Simulation summary

compound  symmetry  case  expt.  theory  remark  result
NbPdS6Ta  Cm, no. 8  two-dimensional crystal, 1L  -  PBE+D3(BJ)  -  N(E) within ~0.2 eV of E_F 0.158 states/eV per atom
Heusler AlMn2V  -  (110) facet, 8.2 Å thick layer  -  r2SCAN+rVV10  doubtful  N(E) within ~0.2 eV of E_F 0.545 states/eV per atom; spin polarization near the Fermi level -7.07 %; largest local spin magnetic moment μ_spin 3.326 Bohr magnetons
Sc2InAlO6  R3  neutral O interstitial, 40-atom cell, from the pure elements  -  DFT (PBE)  -  E_f 2.0 eV
ordered Cd0.5Zn0.5Sn0.5Ge0.5O3  R3, no. 146  -  -  DFT (PBEsol)  -  ΔE_f -1.6 eV/atom
ordered Ga0.4Al0.6P0.4As0.6  Imm2, no. 44  (100) facet, 6.0 Å thick layer  -  HSE06@PBE  -  calculated E_g (direct) 1.259 eV
β-F2Sn  P212121, no. 19  -  volume 18.11 Å³/atom (diffraction)  PET-MAD-S 1.6 (machine-learned potential)  doubtful: it relaxed to a cell whose proportions differ from the given one's by over 8%  volume 18 A^3/atom
Ag3Sn  Pmmn  (100) surface, 7.2 Å film  -  DFT (PBE)  -  N(E) within ~0.2 eV of E_F 0.302 states/eV per atom
Ni3Pd  -  slab model of the (110) surface, around 8 Å thick, {111} surface in the parent cubic setting  -  DFT (PBEsol)  -  calculated band gap E_g 0.0 eV